At the DFT-r2SCAN level, LiMnP [Imma] shows a volume of 16.1 Å³ per atom.
At the r2SCAN+U level, tetragonal RbFeCrF$_6$ [I$\bar{4}$m2, No. 119] shows a volume of 14.4 Å³ per atom.
According to DFT-r2SCAN, Mn2Si3 [P-4c2] has a volume of 12.5 Å³ per atom.
At the DFT-r2SCAN level, orthorhombic FeOsAs$_4$ [P2$_1$2$_1$2, No. 18] shows a volume of 16.1 Å³ per atom.
When RbNbO3 (Amm2) is measured, the volume is 13.63 Å³/atom (300 K, diffraction). At the DFT-r2SCAN level, orthorhombic perovskite RbNbO$_3$ shows a volume of 13.8 Å³ per atom.
According to DFT-r2SCAN, EuSb2O4I [No. 123] has a volume of 17.9 Å³ per atom.
According to r2SCAN+U, orthorhombic Mn$_2$F$_5$ [Cmmm, No. 65] has a volume of 14.7 Å³ per atom.
Experimentally, KZnSb (P63/mmc) has a volume of 31.24 Å³/atom (diffraction). According to optB86b-vdW, hexagonal KZnSb [P6$_3$/mmc, No. 194] has a volume of 30.7 Å³ per atom.
According to HSEsol, cubic Rb$_2$BiCuCl$_6$ [Fm$\bar{3}$m, No. 225] has a volume of 27.4 Å³ per atom.
At the r2SCAN+rVV10 level, monoclinic TlF$_2$ [P2$_1$/c, No. 14] shows a volume of 16.9 Å³ per atom.
According to r2SCANh, monoclinic Tl$_2$SiS$_3$ [C2/m, No. 12] has a volume of 27.2 Å³ per atom.
At the DFT-r2SCAN level, monoclinic Rb$_2$PH$_2$ [Cm, No. 8] shows a volume of 26.7 Å³ per atom.
According to r2SCAN+rVV10, rhombohedral Ag$_3$FeI$_6$ [R$\bar{3}$, No. 148] has a volume of 30.6 Å³ per atom.
At the DFT-r2SCAN level, rhombohedral Li$_2$MnReO$_6$ [R3, No. 146] shows a volume of 9.6 Å³ per atom.
In experiments on RbFe2F6 (Pnma), the volume is 14.78 Å³/atom (296 K, diffraction). At the r2SCAN+rVV10 level, orthorhombic RbFe$_2$F$_6$ [Imma, No. 74] shows a volume of 15.2 Å³ per atom.
At the DFT-r2SCAN level, CaTc2C2 [Fddd] shows a volume of 13.7 Å³ per atom.
According to r2SCAN+rVV10, monoclinic Na$_2$ThGeSe$_4$ [P2/m, No. 10] has a volume of 25.7 Å³ per atom.
According to DFT-PBE, hexagonal Al$_3$B$_5$C [P$\bar{6}$2m, No. 189] has a volume of 8.7 Å³ per atom.
At the DFT-r2SCAN level, Li2O2·2H2O [Immm] shows a volume of 10.1 Å³ per atom.
Experiment gives Li7Sn3 (P21/m) a volume of 18.36 Å³/atom (diffraction). According to DFT-r2SCAN, monoclinic Li$_7$Sn$_3$ [P2$_1$/m, No. 11] has a volume of 18.2 Å³ per atom.
According to r2SCAN+rVV10, orthorhombic RbLu$_2$F$_7$ [Cmmm, No. 65] has a volume of 16.1 Å³ per atom.
According to r2SCAN+U, Sr4ZnTiOs2O12 [P-1] has a volume of 12.3 Å³ per atom.
At the DFT-r2SCAN level, cubic NaLi$_4$Ba [F$\bar{4}$3m, No. 216] shows a volume of 31.5 Å³ per atom.
In experiments on GdIr2 (Fd-3m), the volume is 17.93 Å³/atom (diffraction). At the DFT-r2SCAN level, hexagonal GdIr$_2$ [P6$_3$/mmc, No. 194] shows a volume of 18.0 Å³ per atom.